We ran a hybrid's calculation of manganese's light (HSE06 ΔSCF on r²SCAN+U's structure, scaled to measurement) on Lu1 Na3 O24 Re2 Sr2 W4 [I-4, #82] (ion: Mn2+) and found that its luminescence energy of divalent manganese is 2.17 eV.
When Ag1 Bi4 Li3 Se8 [R-3m, #166] is calculated with r2SCAN, the r2SCAN electronic dielectric constant is 12.42.
We ran r²SCAN+rVV10 on the (010) surface of BiInO2F2 [P2/c] and found that its surface energy is 0.50 J/m2.
We ran r²SCAN+U+rVV10 on Fe5 Na4 O10 [P-1, #2] and found that its bulk modulus K is 112 GPa.
When the Pd5 Ta1 Te1(001) surface [P4/mmm, #123] is calculated with PBEsol, the surface energy is 0.12 J/m2.
We ran r2SCAN on Dy1 O4 V1 [I4_1/a, #88] and found that its shear modulus μ is 67 GPa and its Young's modulus of elasticity is 175 GPa.
We ran HSE06 on β-Gd2B4O9 and found that its calculated energy gap is 7.22 eV.
When Gd10 Lu3 O24 Sc3 [R-3, #148] (site: Gd1) is calculated with an estimate of Ce³⁺'s light (PBEsol ΔSCF and a learned potential's force constants), the Ce(III) luminescence Stokes shift (est.) is 0.43 eV and the estimated PL linewidth of each Ce(III) doublet component at T = 300 K is 282 meV.
When Hf3Mo5Si4 [Pm] is calculated with r2SCAN, the calculated energy gap is 0.00 eV.
We ran r2SCAN on Hf1 Mg1 N4 W1 [P4_122, #91] and found that its total magnetic moment per atom is 0.00 μB/atom.
When the (11-23) surface of InAlAs2 [R3m] is calculated with r²SCAN+rVV10, the surface energy is 0.96 J/m2.
We ran r2SCAN on Be3 Si1 W2 [P6_3/mmc, #194] and found that its enthalpy of formation is -0.29 eV/atom.
We ran DD-r²SCANH with spin-orbit coupling on In2 S4 Te1 [I4/m, #87] and found that its offset of the lowest direct gap above the band gap computed with DD-r²SCANH is 0.32 eV.
We ran r²SCAN for the defects, against the other code's G0W0 band edges on InAlO3 [P63/mmc] and found that its p-type pinning level above the G0W0 valence band edge is 1.36 eV and its n-type dopability limit EC − EF (EC from one-shot GW) is -0.54 eV.
We ran r2SCAN on N6 Ta1 Zr5 [C2/m, #12] and found that its shear modulus μ is 155 GPa and its Young's modulus of elasticity is 392 GPa.
When alpha-SnS [Pnma] is calculated with vdW-DF3-opt2, the total magnetic moment per atom is 0.00 μB/atom.